Calculated properties

Within r2SCAN, BaPdSn2 (Pnma) is found to have a formation energy of -0.63 eV/atom. Within PBEsol, copper indium diselenide (R-3m) (biaxial ε∥ = -1.5%, (0001) plane) is found to have a volume of 19.3 Å³/atom. Experiment gives unstrained CuInSe2 (I-42d) a volume of 24.30 Å³/atom (293 K, diffraction). Within rev-vdW-DF2, platinum (R-3m) is found to have a theoretical band gap of 0.00 eV. Experiment gives Pt (phase not stated) a band gap of 0 eV (a metal, no gap). uranium diantimonide (P4/nmm) (uniaxially strained by +1.5% along [100]) was studied in SevenNet-0 (machine-learned potential), where its volume equals 26.9 Å³/atom. In the lab, unstrained USb2 (P4/nmm) shows a volume of 26.59 Å³/atom (diffraction). Within r2SCAN, Pt4Cu3 (R3) is found to have a volume of 13.9 Å³/atom. Mn3Fe2Co2 (R3m) was studied in HISS (remark: doubtful: the run may have ended in a false, metastable or unconverged electronic or spin state), where its density of states within about 0.2 eV of the Fermi level equals 0.678 states/eV per atom. Within HSE06, Mg4SSe2Te (I-42m) is found to have a theoretical band gap of 3.38 eV. BaGa2Se4 (Cccm) (+2.25% biaxial strain in the (010) plane, other dimensions held) was studied in DD-r2SCANH, where its theoretical smallest direct gap equals 3.493 eV. Sr4In3Al (Pmm2) (+3.6% shear strain between [100] and [001]) was studied in SCAN, where its density of states within about 0.2 eV of the Fermi level equals 0.547 states/eV per atom. Within N12, Al7N2P2As3 (Cm) is found to have a theoretical band gap of 0.93 eV. Pd2TeSeO6 (Cm) (uniaxially strained by +2% along [010]) was studied in mBEEF (remark: doubtful), where its mean electron effective mass equals 0.99 m_e. Within PBEsol, cadmium hafnate (I4/mcm) is found to have a volume of 12.6 Å³/atom. Within r2SCAN, InGa3N4 (R3m) is found to have a bulk modulus of 175 GPa. SrIrGaO6 (P312) was studied in r2SCAN, where its lattice constant a equals 5.166 Å, its lattice constant c equals 5.360 Å, its density equals 5.971 g/cm³ and its mean distance to the nearest neighbour equals 1.984 Å. Within RPA@r2SCAN, Sc2S2Se (R-3m) is found to have a formation energy of -2.07 eV/atom. Within MACE-MPA-0 (machine-learned potential), Pd2NiSiGe2 (P-4m2) is found to have a shear modulus (Hill average) of 29.78 GPa, a Young's modulus (Hill average) of 82.88 GPa, an elastic constant C11 of 146.7 GPa, an elastic constant C12 of 136.1 GPa, an elastic constant C13 of 103.2 GPa and an elastic constant C33 of 168.4 GPa. KInF3 (R-3) was studied in r2SCAN, where its shear modulus (Hill average) equals 8.33 GPa, its Young's modulus (Hill average) equals 23.16 GPa, its elastic constant C11 equals 63.18 GPa, its elastic constant C12 equals 40.56 GPa and its elastic constant C13 equals 22.26 GPa. Within PBEsol, Hf2Pd2GaBi (P-4m2) is found to have a lowest optical phonon at the zone centre (negative if imaginary) of 86.30 cm⁻¹. KRbNaHoF6 (P4/nmm) was studied in PBEsol, where its formation energy equals -3.20 eV/atom. Within PET-MAD-S 1.6 (machine-learned potential), TaNb2MoC4 (P1) (ordered P1 structure) is found to have an elastic Debye temperature of 571.9 K. Within B3LYP, SrGe2I6 (C2/m) (biaxial ε∥ = +1%, (001) plane) is found to have a theoretical band gap of 3.35 eV. Within LDA, Ca4Mg2As2BiSb (Cm) (+0.5% uniaxial strain along [001]) is found to have a hole mass (harmonic mean over directions) of 0.349 m_e. AsSb5 (Cm) was studied in MS-B86bl, where its density of states within about 0.2 eV of the Fermi level equals 0.094 states/eV per atom. V15Co (Cmmm) was studied in PBEsol, where its density of states within about 0.4 eV of the Fermi level equals 1.402 states/eV per atom, its shear modulus (Hill average) equals 36.64 GPa, its Young's modulus (Hill average) equals 103.7 GPa, its Poisson's ratio (Hill average) equals 0.415, its longitudinal speed of sound in a polycrystal equals 6.114 km/s and its transverse speed of sound in a polycrystal equals 2.333 km/s. As measured, V0.9375Co0.0625 (alloy, Im-3m) has a shear modulus of 52.5 GPa (ultrasonic pulse-echo). In2B4PSb5 (P3m1) (biaxial ε∥ = +1.5%, (0001) plane) was studied in HSEsol, where its theoretical band gap equals 0.00 eV. SrNbPO2 (P4/mmm) was studied in r2SCAN, where its formation energy equals -2.15 eV/atom. CrCu2ZnN (P4/mmm) was studied in PBEsol, where its bulk modulus equals 162 GPa. Pd3S (Cmcm) (+2% (010) biaxial strain, out-of-plane dimension fixed) was studied in WC, where its theoretical band gap equals 0.00 eV. Within PET-OMat-S (machine-learned potential), In3AlN3Sb (P3m1) (remark: without LO-TO splitting) is found to have a highest zone-center phonon frequency of 720 cm-1. BaNb5O8 (P4/m) (+1.5% biaxial strain in the (001) plane, other dimensions held) was studied in r2SCAN+SOC, where its density of states within about 0.4 eV of the Fermi level equals 0.170 states/eV per atom. C12Cl8N4O2 (C2/m) was studied in rVV10, where its hole mass (harmonic mean over directions) equals 1.891 m_e. Fe4Ir8In3Ga (Pm-3m) was studied in r2SCAN, where its volume equals 14.9 Å³/atom.